DFT results

rhombohedral Mn3SnN [R-3m, rhombohedral] (under biaxial strain of +1.6% in the (0001) plane) was studied in DFT (PBE), where its atomic volume equals 12.9 Å3/atom. Within SevenNet-l3i5+D3(BJ) (machine-learned potential), monoclinic ordered SnPtS3.5Se0.5 [Cm, monoclinic] (uniaxial [100] strain of -3%) is found to have an atomic volume of 20.2 Å3/atom. monoclinic ordered Sn0.625Ge0.375O [Cm, monoclinic] (at 0.5 GPa) was studied in rev-vdW-DF2, where its atomic volume equals 16.5 Å3/atom. monoclinic ordered Li0.5Na0.5CoO2 [C2/m, monoclinic] was studied in RPBE, where its atomic volume equals 9.3 Å3/atom. trigonal ordered Ga0.5Al0.5P [P3m1, trigonal] (uniaxial [11-20] strain of -1%) was studied in DFT (PBEsol), where its atomic volume equals 20.2 Å3/atom. Within MACE-MPA-0 (machine-learned potential), hexagonal ordered Co2Ge0.5Sn0.5 [P-6m2, hexagonal] is found to have an atomic volume of 12.7 Å3/atom. Within SevenNet-0 (machine-learned potential), TaSbO5 [I4mm] (at 6 GPa) is found to have an atomic volume of 17.8 Å3/atom. Within DFT (PBEsol), tetragonal Ca2CoAg [P4/mmm, tetragonal] (under biaxial strain of +2% in the (001) plane) is found to have an atomic volume of 21.7 Å3/atom. Within DFT (PBEsol), In6GaSbAs6 [R3m] (at 1.5 GPa) is found to have an atomic volume of 27.6 Å3/atom. hexagonal Y2OTe2 [P-6m2, hexagonal] (uniaxial [0001] strain of +1%) was studied in DFT (PBE), where its atomic volume equals 28.2 Å3/atom. Within PBE+D3(BJ), AgCuS [Cmcm] is found to have an atomic volume of 17.5 Å3/atom. As measured, AgCuS (Cmcm) has a volume of 18.00 Å³/atom (diffraction). Within DFT (PBE), cubic strontium titanium oxide is found to have an atomic volume of 12.3 Å3/atom. Measurements on it find a volume of 11.91 Å³/atom (diffraction).